Simulation summary

PET-OMAD-S (machine-learned potential) gives Tl3Lu (Pm-3m) a longitudinal sound velocity v_l (polycrystalline) of 2.111 km/s, a transverse acoustic velocity v_T in polycrystalline form of 0.848 km/s and a θ_D^el of 97.44 K.

PBEsol gives luzonite-type Ga3InP4 a cell volume per atom of 21.3 Å³ per atom.

PBE predicts that rhombohedral tetraaluminium tricarbide ((0001) plane strained biaxially by -1%) has a cell volume per atom of 11.5 Å³ per atom. As measured, unstrained Al4C3 (R-3m) has a volume of 11.42 Å³/atom (diffraction).

PBEsol gives rock-salt silver monochloride an a-axis length of 5.449 Å, a ρ_calc of 5.885 g cm⁻³, a mean nearest-neighbour distance of 2.724 Å, a minimum first-shell coordination distance d_min of Ag of 2.724 Å and a distance from Ag to its farthest first-shell neighbor of 2.724 Å. Measurements on AgCl (Fm-3m) find a = 5.55 Å (298 K) and a density of 5.5 g/cm³ (cerargyrite, specific gravity, rounded).

PBEsol gives Zn2MgTe3 (I-4m2) a heat of formation of -0.52 eV atom⁻¹.

PBEsol predicts that fcc elemental barium has a single-crystal elastic constant C44 of 10.82 GPa and a VRH Poisson's ratio of 0.261. Measurements on Ba (bcc, Im-3m) find a Poisson's ratio of 0.28.

RPBE predicts that barium difluoride (Fm-3m) (in the unit cell of PbF2) has a CBM effective mass of 0.49 m₀.

PBE+D3(BJ) predicts that rock-salt barium monosulfide (Fm-3m) ((001) plane strained biaxially by -2%) has a calculated lowest direct bandgap of 2.124 eV. In the lab, unstrained BaS (NaCl type, Fm-3m) shows a smallest direct gap of 3.94 eV (single crystal, 2 K, direct gap at X point).

MACE-MPA-0 (machine-learned potential) gives Ru3Rh (P-6m2) a softest optical mode frequency at q = 0 (negative if unstable) of 126.8 1/cm.

LDA predicts that AuHf2 (I4/mmm) (+2.4% biaxial strain in (001), no Poisson relaxation) has a DOS within ~0.2 eV of E_F of 0.401 states/eV per atom and an average Fermi velocity of 4.438 10⁵ m/s.

PET-OMat-S (machine-learned potential) predicts that red copper oxide (Pn-3m) (uniaxial strain ε = +1% along [001]) (remark: without LO-TO splitting) has a highest optical phonon frequency at Γ of 622 1/cm. As measured, unstrained Cu2O (Pn-3m) has a highest zone-centre phonon of 79 meV (Γ4- (Γ15-) mode).

PBE+D2 gives Al2ScN3 (P3m1) (uniaxial strain ε = +1% along [0001]) (remark: doubtful) a hole effective mass m_h* harmonically averaged over directions of 1.749 m₀.

LDA predicts that ZnTe (F-43m) has a longitudinal sound velocity v_l (polycrystalline) of 3.918 km/s, a transverse acoustic velocity v_T in polycrystalline form of 2.110 km/s and a θ_D^el of 233.5 K. Experimentally, it has a longitudinal speed of sound of 3.8 km/s (298 K) and a Debye temperature of 220 K.

optB88-vdW predicts that Hf2CO (R-3m) has a heat of formation of -1.97 eV atom⁻¹.

PBEsol predicts that Cd2MgSe3 (I-4m2) has a cell volume per atom of 27.5 Å³ per atom.

mBJ predicts that ZnSiN2 (P3m1) (+2% biaxial strain in the (0001) plane, other dimensions held) has a CBM effective mass of 0.28 m₀.

r2SCAN predicts that B2 cobalt monoaluminide (Pm-3m) ((111) plane strained biaxially by +0.75%) has a DOS within ~0.2 eV of E_F of 0.366 states/eV per atom, an average Fermi velocity of 3.193 10⁵ m/s, an orientationally averaged unscreened plasma frequency of 3.824 eV, a bare in-plane plasma frequency ω_p,ab of 3.825 eV, a Drude plasma frequency for light polarized along c of 3.824 eV and a direction-averaged resistivity scaling figure of merit (ρ_0λ) of 19.40 10⁻¹⁶ Ω m².

PBEsol predicts that B2 LaMg (uniaxial strain ε = -1% along [001]) has a ρ(300 K) of 41.0 μΩ-cm.

HSE06 gives fluorite CdF2 (Fm-3m) (+2.25% biaxial strain in the (001) plane, other dimensions held) a calculated lowest direct bandgap of 5.638 eV. Measurements on unstrained CdF2 (Fm-3m) find a smallest direct gap of 8.4 eV.

LDA gives marcasite-type iron diselenide (Pnnm) (uniaxial strain ε = -2% along [001]) a calculated VBM–CBM gap of 0.19 eV. As measured, unstrained FeSe2 (orthorhombic, Pnnm) has a band gap of 1.0 eV.

PBEsol gives CrB-type calcium monosilicide (under an applied pressure of 2 GPa) a λ of 0.248 and a conduction-electron mean free path at 300 K of 8.830 nm.

PBEsol gives monoclinic digallium trisulfide (remark: doubtful) a mean nearest-neighbour distance of 2.246 Å.

r2SCAN+rVV10 gives perovskite AlTi3C ((001) plane strained biaxially by -2.25%) a cell volume per atom of 13.9 Å³ per atom.

PBEsol+D3(BJ) gives zinc-blende boron nitride ((001) plane strained biaxially by -0.5%) an energy relative to the unstrained structure of 0.797 meV per atom and an avg. in-plane stress (+ = tension) of -4.485 GPa.